DFT results

At the HSE06 level, Sc2Mg (space group Cmcm) shows a calculated bandgap energy of 0.00 eV. According to r2SCAN+D3(BJ), A15 IrV₃ (+3.6% equibiaxial strain in (111)) has a calculated bandgap energy of 0.00 eV. When unstrained IrV3 (A15, Pm-3n) is measured, the band gap is 0 eV (a metal, no gap). At the evGW0@r2SCAN level, In2SSeTe (space group P21/m) (on the lattice of Sb2SSeTe) shows a calculated bandgap energy of 1.00 eV. According to r2SCAN+SOC, Ca2Sn3Al (space group Cm) has a near-Fermi-level density of states (DOS, window half-width ≈ 0.2 eV) of 0.458 states/eV per atom. At the r2SCAN level, tetragonal Cu₄SnSb (copper tin antimonide) (space group P4/mmm, no. 123) shows a mean atomic volume of 16.0 A^3/atom. At the r2SCAN level, Mg2TeO5 (space group Cmcm) shows an ε_∞ (isotropic average) of 3.139 and a static refractive index n(0) averaged over directions of 1.772. At the HSE06 level, hexagonal La₃CoAl₃Si₂ (lanthanum cobalt aluminum silicide) (space group P-62m, no. 189) shows an E_f of -0.59 eV/atom. According to optB86b-vdW, cubic intermetallic Fe₂Pd (space group Fd-3m, no. 227) has a calculated bandgap energy of 0.00 eV. At the LAK level, rhombohedral Y₂B (yttrium boride) (space group R-3m, no. 166) (fixed Y₂C cell) shows a calculated bandgap energy of 0.00 eV. At the PET-OMAD-S (machine-learned potential) level, PbGe8Si3 (space group P3m1) (at 2 GPa) (remark: without LO-TO splitting) shows a maximum zone-center phonon frequency (no LO-TO splitting) of 390 cm-1. At the SevenNet-0 (machine-learned potential) level, trigonal Ga₂InAsSb₂ (space group P3m1, no. 156) (-3.6% equibiaxial strain in (0001)) shows a ΔE vs. the undeformed cell of 16.72 meV per atom and an average in-plane stress (σ_xx + σ_yy)/2 (tensile > 0) of -2.579 GPa. At the r2SCAN level, tetragonal intermetallic CaLa₂Zn₃ (space group P4/mmm, no. 123) shows a calculated bandgap energy of 0.00 eV. At the r2SCAN level, cubic intermetallic TaMn₄Ru (space group F-43m, no. 216) (+1% equibiaxial strain in (111)) (remark: without LO-TO splitting) shows a maximum zone-center phonon frequency (no LO-TO splitting) of 273 cm-1. According to PET-OMAD-S (machine-learned potential), monoclinic Ga₆Sb₃Se₂S (space group C2/m, no. 12) has an elastic Debye temperature θ_D of 204.1 K. At the LDA level, tetragonal yttrium dicarbide shows a lowest zone-centre optic mode frequency (negative when imaginary) of 354.4 cm-1. At the MEAM (force field) level, L12 PtFe₃ (+3% equibiaxial strain in (111)) shows a mean atomic volume of 13.0 A^3/atom. In experiments on unstrained PtFe3 (Pm-3m), the volume is 14.49 Å³/atom (diffraction). At the PBEsol level, tetragonal intermetallic CaCd₄Zn₂ (space group I4/mmm, no. 139) shows an electron-phonon resistivity at 300 K of 14.2 μΩ cm. At the LDA level, tetragonal intermetallic ZnTiGa₂ (space group P4/mmm, no. 123) shows an E_f of -0.48 eV/atom. According to PET-OMAD-S (machine-learned potential), Mg3HgSe4 (space group R-3m) (remark: without LO-TO splitting) has a maximum zone-center phonon frequency (no LO-TO splitting) of 303 cm-1. According to HLE16, trigonal Al₃Ga₅TeSe₇ (space group P3m1, no. 156) has a harmonic mean of the directional hole effective masses of 0.349 m0. At the optB88-vdW level, orthorhombic KRb₃Br₄F₄ (space group Amm2, no. 38) shows a harmonic mean of the directional hole effective masses of 1.968 m0 and a mixing enthalpy with respect to I4/mmm KBrF and I4/mmm RbBrF of 4.095 meV per atom. At the r2SCAN level, orthorhombic intermetallic TaW₃ (space group Immm, no. 71) (+2% equibiaxial strain in (001)) shows a lowest zone-centre optic mode frequency (negative when imaginary) of 151.7 cm-1. According to r2SCAN, tetragonal MgInAlTe₄ (magnesium indium aluminum telluride) (space group I-4, no. 82) has a cell parameter a of 6.238 Å, a unit cell dimension c of 12.34 Å, a mass per unit volume of 4.678 g/cm³, a mean nearest-neighbour distance of 2.688 Å, a distance from tellurium to the closest atom in its first coordination shell of 2.637 Å and a d_max from Te to its first coordination shell of 2.817 Å. According to LDA, tetragonal TlNa₂PSe₄ (space group I-42m, no. 121) (P = 6 GPa) has a lowest zone-centre optic mode frequency (negative when imaginary) of -51.06 cm-1, an ε_∞ (isotropic average) of 8.645, a static refractive index n(0) averaged over directions of 2.940 and a linear birefringence (e-ray index minus o-ray index) of 0.240. At the PET-MAD-S 1.6 (machine-learned potential) level, InGa3AlAs2Sb3 (space group Cm) shows a lowest zone-centre optic mode frequency (negative when imaginary) of 43.72 cm-1. At the SevenNet-l3i5 (machine-learned potential) level, rhombohedral CuLaSeTe (space group R-3m, no. 166) shows a mean atomic volume of 27.5 A^3/atom. According to PET-OMat-S (machine-learned potential), hexagonal ZrO (space group P-62m) (+1.8% shear strain between [0001] and [1-100]) has a lowest zone-centre optic mode frequency (negative when imaginary) of 188.9 cm-1. At the MS2 level, rhombohedral CsAg₂RhF₆ (cesium silver rhodium fluoride) (space group R-3, no. 148) (remark: doubtful) shows a harmonic mean of the directional hole effective masses of 6.582 m0. At the MACE-MPA-0 (machine-learned potential) level, orthorhombic Nb₃B₄ (niobium boride) (space group Immm, no. 71) (-2.4% equibiaxial strain in (100)) shows a lowest zone-centre optic mode frequency (negative when imaginary) of 196.2 cm-1. According to HSE06, tetragonal intermetallic ZnNiGaAl (space group P4mm, no. 99) has a near-Fermi-level density of states (DOS, window half-width ≈ 0.2 eV) of 0.231 states/eV per atom and a mean magnitude of the group velocity on the Fermi surface of 9.280 10⁵ m/s. At the r2SCAN+rVV10 level, PbB2SO2F2 (space group Cm) shows a calculated bandgap energy of 3.36 eV. According to PBEsol, PdTe2Se3 (space group Pm) has an E_f of -0.19 eV/atom.